Calculated properties

## Pd-Ni-Au compound PdNiAu₂ [P4/mmm, tetragonal], (110) facet, 8.3 Å thick
EAM (force field) results
surface energy γ: 1.32 J/m2

## rhombohedral Cr2Se3 [R-3]
PBEsol+SOC results
D(E) averaged from about 0.4 eV below to about 0.4 eV above E_F: 0.320 states/eV per atom
maximum local spin moment: 2.964 Bohr magnetons
experiment: ordered moment = 2.6 μB (for Cr, 6.5 K, quoted from the magnetic structure study of Adachi et al.)

## magnesium cadmium oxide (MgCd₂O₃) [P3̄m1, trigonal], (101̄0) facet, 11.2 Å thick
LDA results
remark: doubtful: it includes the strain energy of another functional's geometry
surface energy γ: 1.97 J/m2

## SnHf₂SiO₈ [P1̄, triclinic]
GGA-PBE results
remark: doubtful: it includes the strain energy of another functional's geometry
E_form: -2.74 eV atom⁻¹

## lithium copper silver oxide (LiCuAg₆O₄) [C2, monoclinic], oxygen-site nitrogen, 1/8 substitution
MACE-MPA-0+D3(BJ) (machine-learned potential) results
substitution energy E_sub: 2.77 eV

## cesium sulfide (Cs₂S₃) [Cmc2₁, orthorhombic], (100) facet, 11.4 Å thick
GGA-PBE results
remark: doubtful: it includes the strain energy of another functional's geometry
surface energy γ: 0.19 J/m2

## PtSeTe [P3m1, trigonal], (112̄0) facet, 5.9 Å thick
PET-MAD-S 1.6 (machine-learned potential) results
surface energy γ: 0.83 J/m2

## w-BN [P63mc], (10-10) surface, 4.4 Å film
GGA-PBE results
ionization energy: 5.75 eV

## Ti₂Hf₂CN [Cmmm, orthorhombic], (010) facet, 15.3 Å thick
SevenNet-l3i5 (machine-learned potential) results
surface energy γ: 1.62 J/m2

## rutile WO₂ [P4₂/mnm, tetragonal], (100) facet, 5.0 Å thick
BLYP results
D(E) averaged from about 0.2 eV below to about 0.2 eV above E_F: 0.520 states/eV per atom

## silver indium sulfide (AgInS₂) [P3m1, trigonal], (112̄0) facet, 8.2 Å thick
GGA-PBEsol results
electron affinity (EA): 4.76 eV

## Hf₄CN₂ [I4/mmm, tetragonal], (100) facet, 11.2 Å thick
r²SCAN results
vacuum work function: 2.88 eV

## Ge7Sn [P3m1], neutral Sn interstitial, 32-atom cell, Ge-rich
GGA-PBEsol results
remark: doubtful
defect formation energy: 1.89 eV

## Zn₂SSe [R3m, rhombohedral]
LDA results
average volume per atom: 20.2 Å3/atom

## CsICl₂ [R3̄m, rhombohedral], (112̄0) facet, 15.0 Å thick
HSE06@PBE results
electron affinity (EA): 3.19 eV

## GeSb2SeTe3 [R3m]
WC results
remark: doubtful: it includes the strain energy of another functional's geometry
E_form: -0.15 eV atom⁻¹